Calculated properties

Compound	Symmetry	System	Functional	Volume [Å³ per atom]	lab value
rhombohedral ordered Na0.5Li0.5TaO3	R32, No. 155	-	MACE-MPA-0+D3(BJ) (machine-learned potential)	11	-
rock-salt rubidium iodide	-	at 3 GPa	rSCAN	42	RbI (Fm-3m) at ambient pressure: volume = 49.21 Å³/atom (diffraction)
monoclinic KLaZrTiO6	P2/m, No. 10	-	r2SCAN meta-GGA	13	-
orthorhombic Fe2Pt3PdNi2	Pmm2, No. 25	-1.6% uniaxial strain along [001]	EAM (force field)	13	-
orthorhombic Fe4Co5Pd	Cmmm, No. 65	-	EAM (force field)	12	-
rhombohedral Cu3FeSi4	R3, No. 146	at 2.5 GPa	PET-MAD-S 1.6 (machine-learned potential)	12	-
anatase titanium dioxide	-	-0.8% biaxial strain in the (100) plane	Buckingham (force field)	11	unstrained TiO2 (I41/amd): volume = 11.35 Å³/atom (298 K, diffraction)
monoclinic ordered Zr0.5Ti0.5N	C2/m, No. 12	-	DFT (PBEsol)	11	-
cubic NaBaHfBiO6	F-43m, No. 216	-2.25% uniaxial strain along [110]	CHGNet 0.3.0 (machine-learned potential)	15	-
trigonal Lu2YSc3O9	P3m1, No. 156	-	r2SCAN meta-GGA	12	-
K4ZnP2	C2221	-	DFT (PBEsol)	30	K4ZnP2 (R-3m): volume = 34.53 Å³/atom (diffraction)
rhombohedral ordered Sn0.1Si0.4Ge0.5	R3m, No. 160	-	PET-OMat-S (machine-learned potential)	23	-
AlN	F-43m	-	PBE+D3	11	AlN (P63mc): volume = 10.43 Å³/atom (diffraction)
tetragonal Sr2TiRuO6	P4/mcc, No. 124	-	DFT (PBE)	12	-
orthorhombic AgLiS	Cmcm, No. 63	-1% biaxial strain in the (010) plane	DFT-LDA	17	-
orthorhombic palladium diselenide	Pbca, No. 61	-	rev-vdW-DF2	20	volume = 21.20 Å³/atom (diffraction)
orthorhombic Ag5PS4I2	Amm2, No. 38	+2% biaxial strain in the (001) plane	DFT (PBEsol)	23	-
cubic Ta5W3	Im-3m, No. 229	-	PET-OMat-S (machine-learned potential)	17	-
monoclinic ordered Si2.5Ge0.5Sb4	Pm, No. 6	-	PET-OMat-S (machine-learned potential)	33	-
tetragonal Sr2ScNbO6	P4/mmm, No. 123	-	DFT (PBE)	14	-
TaNbAsP	Cm	-1.2% uniaxial strain along [010]	SevenNet-l3i5 (machine-learned potential)	17	-
orthorhombic SnPb3Se4	Cmmm, No. 65	-0.75% biaxial strain in the (001) plane	GFN1-xTB (tight binding)	25	-
monoclinic HfMoO5	C2/m, No. 12	Cm order with 86% unlike pairs	PET-MAD-S 1.6 (machine-learned potential)	14	-
orthorhombic InAuO	Cmme, No. 67	-	DFT (PBEsol)	20	-